When 3R-AgInO2 (under biaxial strain of +0.8% in the (11-20) plane) is calculated with PET-OMAD-S (machine-learned potential), the cell volume per atom is 14.8 Å³ per atom. Measurements on unstrained AgInO2 (R-3m) find a volume of 14.63 Å³/atom (diffraction).
When CaRe2O8 [P-3m1] is calculated with DFT-LDA (remark: doubtful: it relaxed to a cell whose proportions differ from the given one's by over 8%; without LO-TO splitting), the highest optical phonon frequency at Γ is 1013 cm⁻¹.
We ran r2SCAN meta-GGA on PtCu6Zn [P4/mmm, tetragonal] and found that its resistivity ρ at 300 K is 4.9 μΩ-cm.
We ran PBEsol+SOC on Mn2CoZn [P4mm, tetragonal] (at a pressure of 10 GPa) and found that its average DOS within approximately ±0.2 eV of the Fermi level is 0.934 states/eV per atom, its maximum spin magnetic moment on a single atom is 2.834 μ_B and its highest atom-resolved orbital moment m_L in absolute value is 0.043 μ_B.
We ran r2SCAN meta-GGA on Sr6S5Se [C2/m] (+2.25% biaxial strain in the (001) plane) and found that its calculated band-gap energy is 2.80 eV.
When Mo5RhAl2 [P-4m2, tetragonal] is calculated with SevenNet-0 (machine-learned potential), the polycrystalline shear modulus in the Voigt-Reuss-Hill approximation is 75.69 GPa, the Hill-averaged Young's modulus is 205.2 GPa, the elastic constant C11 is 391.3 GPa, the elastic constant C12 is 168.3 GPa, the elastic constant C13 is 144.0 GPa and the elastic constant C33 is 434.4 GPa.
We ran r2SCAN meta-GGA on Ca6InGaO2 [Fm-3m] (at 2 GPa) (remark: without LO-TO splitting) and found that its highest optical phonon frequency at Γ is 351 cm⁻¹.
We ran r²SCAN+rVV10 on NbNi3 [Pmmn, orthorhombic] and found that its average DOS within approximately ±0.2 eV of the Fermi level is 0.622 states/eV per atom.
We ran HSE06 hybrid DFT on MgScNi [I4mm, tetragonal] and found that its lowest optical phonon frequency at Γ (imaginary shown as negative) is 178.1 cm⁻¹.
We ran GGA-PBEsol on K2Li4AsSb [Pmm2] and found that its cell volume per atom is 24.9 Å³ per atom.
We ran GGA-PBEsol on SrAl2Se4 [P4/nbm] and found that its elastic constant C33 is 99.31 GPa, its elastic constant C44 is 20.64 GPa, its Γ-point frequency of the computational cell's topmost phonon branch is 436.1 cm⁻¹, its ν_VRH is 0.246, its polycrystalline longitudinal sound velocity is 3.855 km s⁻¹ and its isotropic aggregate V_S is 2.239 km s⁻¹.
When Al2InGaPSb3 [Amm2] is calculated with HSE06 hybrid DFT, the E_form is -0.23 eV per atom.
When Tl3InP2Sb2 [C2] is calculated with PET-OMAD-S (machine-learned potential) (remark: without LO-TO splitting), the highest optical phonon frequency at Γ is 294 cm⁻¹.
When MgCu2SiTe4 [I-42m, tetragonal] is calculated with HSE06 hybrid DFT (remark: without LO-TO splitting), the highest optical phonon frequency at Γ is 370 cm⁻¹.
We ran r2SCAN meta-GGA on ordered Sn0.25Si0.75 [Pmn21, orthorhombic] and found that its density is 3.602 g/cm³, its avg. NN distance r_NN is 2.405 Å, its cell length a is 4.015 Å, its lattice constant b is 6.675 Å, its unit-cell parameter c is 6.984 Å and its mean bond length at the Si site for 4-fold coordination is 2.445 Å.
We ran r2SCAN meta-GGA on TiTaN2 [Pmmn, orthorhombic] and found that its cell volume per atom is 10.1 Å³ per atom.
When In3Ga3NAs5 [Pmm2, orthorhombic] is calculated with r2SCAN meta-GGA, the E_form is -0.27 eV per atom.
We ran EAM (force field) on Pt4Au [C2/m, monoclinic] and found that its cell volume per atom is 15.5 Å³ per atom.
We ran PBEsol+DMFT on Cr3WSb8 [P422, tetragonal] and found that its highest long-lived on-site d-electron moment in the paramagnetic (PM) phase is 4.015 μ_B and its max. instantaneous d moment is 4.156 μ_B.
When K4GaBr5 [I4, tetragonal] is calculated with PET-MAD-S 1.6 (machine-learned potential) (remark: without LO-TO splitting), the highest optical phonon frequency at Γ is 128 cm⁻¹.
We ran r2SCAN meta-GGA on Nb3Mo3Al2C4 [P3m1, trigonal] and found that its cell volume per atom is 12.9 Å³ per atom.
We ran r²SCAN+SOC on MgAu2Al [P63/mmc, hexagonal] and found that its cell volume per atom is 17.7 Å³ per atom.
When Cu2GeS3 [Imm2, orthorhombic] is calculated with HSE06 hybrid DFT, the cell volume per atom is 18.6 Å³ per atom.
We ran r2SCAN meta-GGA on TaNiSi [P-62m, hexagonal] and found that its basal-plane ρ_e-ph at 300 K is 193.2 μΩ-cm, its phonon-limited resistivity along the c axis at 300 K is 70.05 μΩ-cm, its electron-phonon coupling strength λ is 0.707 and its electron MFP at 300 K is 2.315 nm.